First-principles data

Calculations on TcC (P-6m2) with r²SCAN yield an atomic volume of 9.8 Å³ per atom.
With r²SCAN, we obtain for MnNiAl4 (P1) (no spin) an atomic volume of 13.0 Å³ per atom.
Calculations on the (0001) surface of Ba4ScSnSb2O12 (R-3m) with PBEsol yield a VBM depth below vacuum of 5.00 eV.
Calculations on Ta5Mg2Li6Sb5O30 (P1, #1) with G0W0 with spin-orbit coupling yield a calculated Eg of 5.42 eV.
Calculations on the (01-11) face of Ti12La2Ba9O36 (P3m1, #156) with r²SCAN yield a specific surface energy of 1.17 J/m2.
With PBEsol, we obtain for SnTi2Hf3B8 (P3m1, #156) a bulk elastic modulus of 219 GPa.
With r2SCAN with the coupling to phonons, we obtain for Ni3ZnN (Pm-3m) (spin-orbit: if heavy) a Sommerfeld coefficient γ (r2SCAN, SOC-corrected where applicable) of 10.67 mJ/(mol K²).
Calculations on TiNaO2 (Fd-3m, #227) with r²SCAN (remark: the magnetic order is undecided) yield a highest magnetic moment on any atom of 0.56 Bohr magnetons and a magnetization of 0.00 T.
With r²SCAN, we obtain for SnZrO4 (Cmmm, #65) (temperature: 300) a lattice contribution to the c-axis thermal conductivity at room temperature from Boltzmann transport theory at the r2SCAN level of 39.44 W/m·K.
With r²SCAN, we obtain for MoWO6 (Pc, #7) a bulk elastic modulus of 43 GPa.
With r2SCAN+U, we obtain for Mo2WO6 (P-31m, #162) (temperature: 300) (remark: without scattering by spins) a lattice thermal conductivity along the most conductive direction at room temperature (BTE, r2SCAN+U) of 41.67 W/m·K, an average lattice thermal conductivity of the isotopically pure crystal at room temperature (BTE, r2SCAN+U) of 35.49 W/m·K, a lattice thermal conductivity along the a axis at room temperature from the Boltzmann transport equation with r2SCAN+U of 31.04 W/m·K, a κ_lat,b (300 K, BTE, r²SCAN+U) of 31.04 W/m·K and a κL along c at room temperature (r2SCAN+U, phonon BTE) of 41.67 W/m·K.
With r²SCAN, we obtain for ZrN (P6_3/mmc, #194) a ΔEf of -1.81 eV/atom. Measurements on ZrN (Fm-3m) find a formation enthalpy of -87 kcal/mol, or -1.89 eV/atom (298 K).
Calculations on Sb2Te3 (C2/m, #12) (temperature: 600, carriers: electrons, doping: 19) with strained cells' stresses (r2SCAN+rVV10) yield a longitudinal elastic constant supplied to AMSET of 49 GPa.
With HSE06+D3, we obtain for MoSe2 (R3m, #160) a calculated minimum direct band gap of 2.11 eV, a calculated band gap with SOC of 1.11 eV, a ρ of 7.47 g/cm3 and a decomposition energy ΔEd (compound minus competing phases) of -239 meV/atom. Experimentally, MoSe2 (2H, P63/mmc) has a density of 6.9 g/cm³. Experimentally, MoSe2 (P63/mmc) has a smallest direct gap of 1.42 eV (bulk). Experimentally, MoSe2 (R3m) has an optical gap of 1.54 eV (nanostructure, 1 layer, photoluminescence).
Calculations on CsAsTeO6 (P312) with DD-r2SCANH with spin-orbit coupling yield an energy by which the lowest direct gap exceeds the band gap with the DD-r2SCANH functional of 0.32 eV.
With r²SCAN, we obtain for WSc2O6 (P2/c, #13) (gap: HSE06, wavelength: 589, thickness: 500) a calculated Kane energy EP of the lowest direct interband transition of 0.69 eV.
Calculations on CsCuPTe2Se (P21/c) (temperature: 300) with Boltzmann equation in the hybrid HSE06 yield an orientation-averaged phonon thermal conductivity at room temperature calculated with the HSE06 hybrid functional of 0.27 W/m·K, a lowest directional lattice thermal conductivity at room temperature from the Boltzmann transport equation with HSE06 of 0.16 W/m·K, a max/min LTC anisotropy at room temperature (DFT-HSE06 + BTE) of 2.44, an average phonon broadening relative to mode frequency at room temperature from the BTE with the HSE06 hybrid functional of 5.20 % and a proportion of lattice thermal conductivity due to interband phonon tunnelling at room temperature (Boltzmann transport, HSE06) of 35.00 %.
Calculations on B19C2N19 (R3m) (no spin) with HSE06 yield a calculated Eg of 4.56 eV.
With r²SCAN, we obtain for Be2BAsSeS (P3m1, #156) (temperature: 300) a lattice contribution to the c-axis thermal conductivity at room temperature from Boltzmann transport theory at the r2SCAN level of 59.07 W/m·K.
With HSE06, we obtain for behierite (TaBO4) an atomic volume of 8.8 Å³ per atom. Experimentally, it has a volume of 8.82 Å³/atom (diffraction).
Calculations on SnSb2 (P-3m1, #164) with r2SCAN+rVV10 yield a transport spin polarisation Pt (negative for minority spin) of 0.00 %, a root-mean-square Fermi speed ⟨v_F²⟩^(1/2) of 14.99 10⁵ m/s, a smallest unscreened plasma frequency for any polarisation direction of 9.89 eV, a ρλ figure of merit of 7.6 10⁻¹⁶ Ω m², a resistivity times electron mean free path along the axis where the product is smallest of 7.5 10⁻¹⁶ Ω m² and a resistivity scaling figure of merit ρ0 × λ (worst axis) of 7.7 10⁻¹⁶ Ω m².
With r²SCAN, we obtain for GaOs2ReGe4 (P-4n2, #118) a ΔEf of -0.03 eV/atom.
Calculations on LiAl4O8H3 (P2_1/m, #11) with r²SCAN yield an atomic volume of 7.8 Å³ per atom.
With HSE06, we obtain for PtCa2H2 (I4/mmm, #139) a ρ of 5.66 g/cm3 and a decomposition energy ΔEd (compound minus competing phases) of 89 meV/atom.
With r2SCAN+DMFT at 600 K with no U on the anions and a fixed double counting, paramagnetic, from the conductivity under 0.5 eV, we obtain for SnCo3Hf3Sb2 (Imm2, #44) (double counting: fixed, bands: r2scan, kelvin: 600, wavelength: 5000) a plasma energy from the DMFT conductivity integrated up to 0.5 eV of 2.58 eV.
Calculations on SnRb4O4 (P2_12_12_1, #19) (temperature: 300) with Boltzmann equation in r2SCAN yield an avg. lattice thermal conductivity (LTC) at room temperature with the r2SCAN meta-GGA of 0.49 W/m·K, a minimum over directions of the lattice thermal conductivity κl at room temperature from r2SCAN Boltzmann transport of 0.47 W/m·K, a κph anisotropy ratio (max/min, 300 K, r2SCAN-BTE) of 1.12, a mean relative phonon linewidth at room temperature (BTE, r2SCAN) of 7.80 % and a wave-like tunneling fraction of the lattice thermal conductivity at room temperature from the Boltzmann transport equation with r2SCAN of 60.00 %.
With r2SCAN+rVV10, we obtain for SnBi6Sb2Se (Imm2) an atomic volume of 33.2 Å³ per atom.
Calculations on InY4Te3 (Cmmm, #65) with r2SCAN+rVV10 yield an atomic volume of 29.5 Å³ per atom.
Calculations on PtOsP4 (P2_1, #4) with the RPA on the rivals' mixture (on r2SCAN's orbitals) yield an energy above the mixture of competing phases (RPA) of 78 meV/atom.
With r2SCAN+rVV10, we obtain for the (010) surface of Sm3Bi7 (Immm) a work function φ of 4.56 eV.
Calculations on the (1-10) face of Al11O15N (P1, #1) with r²SCAN (remark: may be polar) yield a specific surface energy of 1.72 J/m2.
With PBE0, we obtain for TmBO3 (P-62c, #190) a ρ of 6.11 g/cm3 and a decomposition energy ΔEd (compound minus competing phases) of 83 meV/atom.